Calculated properties

r²SCAN predicts that LaCuGa2 in Cmcm, orthorhombic has a V/N of 20.4 Å³ per atom.
r²SCAN gives Sc11Os4 in Fm-3m, cubic a V/N of 19.8 Å³ per atom. Experiment gives Sc11Os4 (Fm-3m) a volume of 19.80 Å³/atom (diffraction).
r²SCAN gives Ti3CrCo2 in Cmmm, orthorhombic (ISPIN = 1) a V/N of 13.1 Å³ per atom.
r²SCAN gives Ti3Cu2 in I4/mmm a V/N of 14.7 Å³ per atom.
r²SCAN gives Hf2InC MAX phase (ISPIN = 1) a V/N of 17.6 Å³ per atom.
r²SCAN predicts that Sr4Ni3O9 in P321, trigonal has a V/N of 12.5 Å³ per atom.
r²SCAN gives Al6C3N2 in R-3m, rhombohedral a V/N of 11.1 Å³ per atom. Experimentally, Al6C3N2 (R3m) has a volume of 11.08 Å³/atom (diffraction).
r²SCAN gives LaCu4Al2 in Pnma a V/N of 15.8 Å³ per atom.
r²SCAN gives KAgTe in P4/nmm, tetragonal a V/N of 30.6 Å³ per atom.
r²SCAN predicts that perovskite CsCdF3 has a V/N of 17.9 Å³ per atom.
r2SCAN+rVV10 gives In31HfTe16S32 in P1, triclinic a V/N of 31.0 Å³ per atom.
r²SCAN predicts that SrLa4Sn15 in P4/mmm, tetragonal (ISPIN = 1) has a V/N of 27.8 Å³ per atom.